{"compound": "rock-salt CaS", "space_group": "Fm-3m", "system": "-1% uniaxial strain along [001]", "method": "PBE+D4", "average volume per atom [A^3/atom]": 22.5, "observed": "unstrained CaS (Fm-3m): volume = 23.03 Å³/atom (diffraction)"}
{"compound": "cubic Nb6SnSb", "space_group": "Pm-3", "method": "GGA-PBEsol", "average volume per atom [A^3/atom]": 18.0}
{"compound": "cubic Hf", "space_group": "Fm-3m", "method": "MACE-MPA-0 (machine-learned potential)", "average volume per atom [A^3/atom]": 22.2, "observed": "Hf (P63/mmc): volume = 22.38 Å³/atom (diffraction)"}
{"compound": "B2 NiBe", "method": "GGA-PBE", "average volume per atom [A^3/atom]": 8.9}
{"compound": "c-BP", "system": "+0.75% uniaxial strain along [111]", "method": "GFN1-xTB (tight binding)", "average volume per atom [A^3/atom]": 12.0, "observed": "unstrained BP (F-43m): volume = 11.68 Å³/atom (diffraction)"}
{"compound": "tetragonal ScAlN2", "space_group": "P4/mmm", "system": "+1.2% uniaxial strain along [110]", "method": "DFT-LDA", "average volume per atom [A^3/atom]": 9.7}
{"compound": "tetragonal WMoSi4", "space_group": "P4/mmm", "method": "GGA-PBEsol", "average volume per atom [A^3/atom]": 13.3}
{"compound": "cubic SrF2", "space_group": "Fm-3m", "system": "at 3 GPa", "method": "MS2", "average volume per atom [A^3/atom]": 15.7, "observed": "SrF2 (Fm-3m) at ambient pressure: volume = 16.26 Å³/atom (diffraction)"}